Calculated properties

[PET-OMAD-S (machine-learned potential)] zinc-blende AlP (space group F-43m), +2% uniaxial strain along [110]: volume per atom = 20.6 Å3/atom
[DFT-LDA] Pb3Sn3SeS5 (space group Cm), biaxially strained by +1.5% in the (100) plane: volume per atom = 25.4 Å3/atom
[DFT (PBEsol)] Zr3Ge2Sn (space group P3m1): volume per atom = 22.6 Å3/atom
[MACE-MPA-0 (machine-learned potential)] LaCoZnGa2 (space group I-4m2): volume per atom = 18.8 Å3/atom
[r2SCAN meta-GGA] Al2PSb (space group R3m): volume per atom = 24.8 Å3/atom
[r2SCAN meta-GGA] In2AlP2As (space group P3m1): volume per atom = 24.8 Å3/atom
[DFT (PBEsol)] AgAu2TeSe3I (space group Cm), -1.5% uniaxial strain along [001]: volume per atom = 26.8 Å3/atom
[r2SCAN meta-GGA] TlZnF3 (space group Pm-3m): volume per atom = 14.0 Å3/atom
[DFT (PBEsol)] In2GaAlSb4 (space group Pm): volume per atom = 31.7 Å3/atom
[r2SCAN meta-GGA] L12 CrNi3: volume per atom = 11.0 Å3/atom
[DFT (PBEsol)] Li2SiF6 (space group P-31m): volume per atom = 9.2 Å3/atom
[DFT (PBEsol)] NiWO4 (space group P2/c), +1.5% biaxial strain in the (100) plane (remark: not the ground state): volume per atom = 10.5 Å3/atom [expt.: unstrained NiWO4 (P2/c): volume = 10.65 Å³/atom (diffraction)]
[HSE06+D3] B2Cl3I3 (space group P-6), at 1.5 GPa: volume per atom = 31.2 Å3/atom
[OFR2] AlB2-type TiB2 (space group P6/mmm): volume per atom = 8.5 Å3/atom [expt.: volume = 8.59 Å³/atom (diffraction)]
[DFT-LDA] Ga2SSe2 (space group Imm2): volume per atom = 22.7 Å3/atom
[DFT (PBEsol)] CdZn3S4 (space group R3m): volume per atom = 20.5 Å3/atom
[DFT (PBEsol)] In4PbS3 (space group I4/mmm): volume per atom = 23.6 Å3/atom
[MACE-MPA-0 (machine-learned potential)] B2 NiMn (space group Pm-3m): volume per atom = 12.6 Å3/atom [expt.: volume = 13.23 Å³/atom (diffraction)]
[DFT (PBEsol)] CoAl2Cu (space group P4/mmm): volume per atom = 12.1 Å3/atom
[HSE06 hybrid DFT] Ni3Sn (space group I4/mmm): volume per atom = 12.5 Å3/atom [expt.: Ni3Sn (Fm-3m): volume = 13.37 Å³/atom (diffraction)]
[r2SCAN meta-GGA] Y6BiO12 (space group R-3): volume per atom = 13.9 Å3/atom
[HSE12s+SOC] Hf2S (space group P63/mmc): volume per atom = 19.4 Å3/atom
[rVV10] Ga3BiSe4Te2 (space group Cm): volume per atom = 28.9 Å3/atom
[SevenNet-0 (machine-learned potential)] Lu4N3 (space group I4/mmm): volume per atom = 15.6 Å3/atom